First-principles data

* ScInAl2N4 (space group P-4m2): HSE06 formation energy -1.11 eV per atom
* cubic Cu3N, +2.4% biaxial strain in the (110) plane: HSE06 density 5.965 g/cm³, mean distance to the nearest neighbour 1.921 Å, shortest distance from N to its first shell of neighbours 1.910 Å, longest distance from N to its first shell of neighbours 1.955 Å, strain normal to the (110) plane -2.390 %; vs experiment: unstrained Cu3N (Pm-3m): density 5.84 g/cm³ (298 K)
* ordered Mg0.5Cd0.5SnP2 (space group I-4): PET-OMat-S (machine-learned potential) elastic constant C44 40.19 GPa, Poisson's ratio (Hill average) 0.276, longitudinal speed of sound in a polycrystal 4.856 km/s, transverse speed of sound in a polycrystal 2.701 km/s, elastic Debye temperature 302.9 K
* H1 La1 S2 (space group P21/m), -2% uniaxial strain along [100]: PBEsol volume 21.3 Å³ per atom
* Cd1 Pb1 Se2 (space group C2/m): r²SCAN bulk modulus 57 GPa
* tetragonal LaVO4 (space group I41/amd), +1% uniaxial strain along [001]: PBEsol volume 15.0 Å³ per atom; vs experiment: unstrained LaVO4 (P21/c): volume 13.90 Å³/atom (293 K, diffraction)
* Bi1 Mg2 Na3 O6 (space group C2/m): optB86b-vdW formation energy -2.05 eV per atom
* Cu1 Pt1 Zr4 (space group Cmmm): PBEsol lowest optical phonon at the zone centre (negative if imaginary) 47.41 cm⁻¹